Computed values

formula; space group; method; calculated least direct gap [eV]; observed
V2O5; Pnma; DFT-r2SCAN; 1.94; V2O5 (Pmmn): smallest direct gap 2.3 eV (powder, diffuse reflectance)